compound & space group & case & experimental value & method & remark & result \\
\hline
Sr2SnRuO6 & I4/m & - & - & DFT (PBEsol) & doubtful: it includes the strain energy of another functional's geometry & enthalpy of formation -2.03 eV/atom \\
NaAu3S2 & C2/m & at 6 GPa & - & DFT (PBE) & - & mean atomic volume 20.2 A^3/atom \\
β-cristobalite silicon dioxide & I$\bar{4}$2d & under an applied pressure of 7.5 GPa & SiO2 (amorphous, fused quartz fiber) at ambient pressure: density 2.2 g/cm³; SiO2 (β-cristobalite, I-42d) at ambient pressure: a = 5.07, c = 7.17 Å & DFT (PBE) & - & unit-cell parameter a 4.485 Å; c-axis length 7.360 Å; density 2.696 g/cm³; average nearest-neighbor distance 1.623 Å; distance from silicon to the closest atom in its first coordination shell 1.623 Å; longest Si–neighbour distance in the first coordination sphere 1.623 Å \\
lead iron tantalate & Fm$\bar{3}$m & ferromagnetic configuration & Pb2FeTaO6 (alloy, R3m): ordered moment 3.08 μB (for Fe, 10 K, neutron powder diffraction) & vdW-DF & - & highest spin moment of any atom 4.057 μ_B \\
KLaTi2O6 & Fm-3m & - & - & MS2 & doubtful: it includes the strain energy of another functional's geometry & energy per atom referenced to the Amm2 structure 53.97 meV per atom \\
Ga$_{2}$PAs & P3m1 & - & - & DFT-LDA & - & hole conductivity effective mass (directional harmonic mean) 0.150 m_e; VRH shear modulus G 50.76 GPa; polycrystalline Young's modulus (Hill) 126.2 GPa; C11 158.4 GPa; C12 48.76 GPa \\
Sc$_{3}$InN$_{4}$ & C2/m & (001) in-plane biaxial strain of -1.5%, no out-of-plane cell relaxation & - & revPBE & - & effective mass of electrons 0.46 m_e \\
CSi5 & P3m1 & - & - & PBE+D2 & doubtful: it includes the strain energy of another functional's geometry & enthalpy of formation 0.26 eV/atom \\
SiSn & F$\bar{4}$3m & - & - & DFT (PBE) & doubtful: it includes the strain energy of another functional's geometry & energy per atom referenced to the P$\bar{3}$m1 structure -103.3 meV per atom \\
MnCo$_{3}$Ni & R3m & - & - & PET-OMat-S (machine-learned potential) & - & lowest ω$_{opt}$(Γ) (< 0 if imaginary) 91.63 cm-1 \\
HfCrSb$_{2}$ & P$\bar{3}$m1 & (0001)-plane biaxial strain: +1% & - & DFT-LDA & - & theoretical band gap E$_{g}$ 0.00 eV \\
Al$_{2}$AsSb & Pmn2$_{1}$ & uniaxially strained by -3% along [010] & - & DFT (PBEsol) & - & hole conductivity effective mass (directional harmonic mean) 0.309 m_e; strain-induced change in total energy 7.011 meV per atom; stress along the uniaxial loading direction (positive for tension) -2.897 GPa \\
CoPt$_{2}$NiSi$_{4}$ & Pm & - & - & PET-OMat-S (machine-learned potential) & - & enthalpy of formation -0.60 eV/atom \\
ZrTiGe$_{2}$Si$_{2}$ & C2 & (001)-plane biaxial strain: +3% & - & BLYP & - & theoretical band gap E$_{g}$ 0.00 eV \\
cubic rubidium cadmium chloride & Pm$\bar{3}$m & - & - & HSE06 hybrid DFT & - & theoretical band gap E$_{g}$ 2.72 eV \\
SnGeS2 & - & sheet, on the lattice of SnGeSe2 & - & MS2 & - & VBM depth below vacuum 5.41 eV \\
CdHgSTe & P2 & (100)-plane biaxial strain: +3% & - & DFT (PBE) & - & mean atomic volume 29.3 A^3/atom \\
GeSb2S4 & R-3m & - & - & DFT-LDA & - & mean atomic volume 20.9 A^3/atom \\
Ti3Fe3C & Fd-3m & - & - & DFT (PBE) & - & mean atomic volume 12.4 A^3/atom \\
HfSnSe$_{4}$ & - & 2D form & - & vdW-DF2 & doubtful: it includes the strain energy of another functional's geometry & enthalpy of formation -0.63 eV/atom \\
Nb$_{2}$S$_{5}$ & P2/m & under an applied pressure of 3 GPa & - & r2SCAN+rVV10 & - & theoretical band gap E$_{g}$ 0.00 eV \\
CoAu$_{2}$Cu$_{3}$ & P2/m & (001) in-plane biaxial strain of +1%, no out-of-plane cell relaxation & - & DFT (PBE) & - & average nearest-neighbor distance 2.628 Å; distance from copper to the closest atom in its first coordination shell 2.591 Å; longest Cu–neighbour distance in the first coordination sphere 2.768 Å \\
TiWN$_{2}$ & P$\bar{6}$m2 & - & - & DFT (PBE) & doubtful: it includes the strain energy of another functional's geometry & enthalpy of formation -0.98 eV/atom \\
ZrN & P63/mmc & -0.8% biaxial strain in the (0001) plane & - & r2SCAN meta-GGA & - & lowest ω$_{opt}$(Γ) (< 0 if imaginary) 178.6 cm-1 \\
SnSi$_{2}$ & Imm2 & lattice fixed to that of GeSi$_{2}$ & - & GFN1-xTB (tight binding) & without LO-TO splitting & maximum zone-center phonon frequency (no LO-TO splitting) 553 cm-1 \\
Ag3Cu3AlSn & Pm & +1.2% biaxial strain in the (001) plane & - & MACE-MPA-0 (machine-learned potential) & - & strain-induced change in total energy 0.704 meV per atom; mean biaxial stress (tension positive) 0.611 GPa \\
MgBrI & P3m1 & +1.6% uniaxial strain along [11-20], other dimensions held & - & PBE+D3(BJ) & - & strain-induced change in total energy 1.167 meV per atom; stress along the uniaxial loading direction (positive for tension) 0.827 GPa \\
fcc potassium metal & - & - & K (cubic, Im-3m): density 0.86 g/cm³ (293 K) & DFT (PBE) & - & density 0.879 g/cm³; average nearest-neighbor distance 4.710 Å; unit-cell parameter a 6.661 Å; min. NN distance for K 4.710 Å \\
beta-tin silicon & I4$_{1}$/amd & (001)-plane biaxial strain: +1% & unstrained Si (α): density 2.33 g/cm³ (298 K) & DFT (PBEsol) & - & unit-cell parameter a 4.816 Å; c-axis length 2.613 Å; density 3.077 g/cm³; average nearest-neighbor distance 2.495 Å; distance from silicon to the closest atom in its first coordination shell 2.495 Å; longest Si–neighbour distance in the first coordination sphere 2.613 Å \\
AuPd$_{2}$ & P$\bar{3}$m1 & - & - & DFT (PBEsol) & without LO-TO splitting & maximum zone-center phonon frequency (no LO-TO splitting) 199 cm-1 \\
Na$_{2}$TaNbO$_{6}$ & Fm$\bar{3}$m & - & - & DFT (PBEsol) & - & mean atomic volume 12.3 A^3/atom \\
rock-salt strontia & - & uniaxially strained by +1% along [001] & - & rigid-ion Morse (force field) & - & strain-induced change in total energy 0.827 meV per atom; stress along the uniaxial loading direction (positive for tension) 1.527 GPa \\